DFT results

CuHg2AlTe4 [Pmn21] was studied in PET-OMAD-S+D3(BJ) (machine-learned potential), where its volume per atom equals 29.4 Å³/atom.
Within sX-LDA, CsLiTeSe [No. 156] is found to have a volume per atom of 33.6 Å³/atom.
V2NiAl2B2 [Cmmm] (-2% biaxial strain in the (001) plane) was studied in DFT (r2SCAN), where its volume per atom equals 10.3 Å³/atom.
Within SOGGA, Ti2SbBi [No. 166] is found to have a volume per atom of 21.7 Å³/atom.
Within DFT-PBEsol, In2TeSe [No. 46] is found to have a volume per atom of 28.6 Å³/atom.
NbIr2 [No. 12] was studied in DFT-PBEsol, where its volume per atom equals 15.1 Å³/atom.
In3AlN2As2 [Pm] was studied in DFT (r2SCAN), where its volume per atom equals 22.2 Å³/atom.
Cu2As2O7 [C2/m] (+0.8% uniaxial strain along [001]) was studied in DFT (r2SCAN), where its volume per atom equals 12.4 Å³/atom. As measured, unstrained Cu2As2O7 (C2/c) has a volume of 12.40 Å³/atom (293 K, diffraction).
FeTaNbO6 [Cm] (spins parallel) was studied in DFT (r2SCAN), where its volume per atom equals 12.4 Å³/atom.
Within DFT (LDA), NaTiSe4 [P21/c] is found to have a volume per atom of 22.8 Å³/atom. When NaTiSe4 (P21/c) is measured, the volume is 23.86 Å³/atom (diffraction).
Ti3Pt4Bi4 [I-42m] (+1% biaxial strain in the (100) plane) was studied in DFT (r2SCAN), where its volume per atom equals 23.1 Å³/atom.
SrVB4 [P6/mmm] was studied in SOGGA, where its volume per atom equals 10.1 Å³/atom.
Ir3Fe3Pd [No. 63] (3 GPa) was studied in DFT (r2SCAN), where its volume per atom equals 13.4 Å³/atom.
Sr2RhCdN [No. 123] (+2% axial strain in the [001] direction) was studied in DFT (LDA), where its volume per atom equals 21.5 Å³/atom.
Within EAM (force field), FeCo3Pd3 [No. 44] (4 GPa) is found to have a volume per atom of 12.7 Å³/atom.
FePt2Ni [No. 123] was studied in r2SCAN-L, where its volume per atom equals 13.7 Å³/atom.
C12H8O4S4 [No. 20] ((001) in-plane biaxial strain of +2.4%) was studied in r2SCAN+D3(BJ), where its volume per atom equals 11.1 Å³/atom. Experimentally, unstrained C12H8O4S4 (C2221) has a volume of 11.22 Å³/atom (293 K, diffraction).
COTe [No. 160] (1 GPa) was studied in r2SCAN+D3(BJ), where its volume per atom equals 24.4 Å³/atom.
Ca2IrZnC [No. 123] (5 GPa) was studied in DFT-PBEsol, where its volume per atom equals 18.2 Å³/atom.
Within r2SCAN+D3(BJ)-ATM, HfZrB4 [No. 191] ((10-10) in-plane biaxial strain of -1%) is found to have a volume per atom of 9.8 Å³/atom.
Within DFT (LDA), XeF2 (xenon difluoride) [No. 139] is found to have a volume per atom of 18.5 Å³/atom.
Fe8Co4PbGe3 [No. 215] was studied in SevenNet-l3i5 (machine-learned potential), where its volume per atom equals 12.4 Å³/atom.
Within hybrid DFT (HSE06), Pb2LaTaO6 [No. 148] is found to have a volume per atom of 15.6 Å³/atom.
Within DFT-PBEsol, YCo [No. 63] is found to have a volume per atom of 19.2 Å³/atom.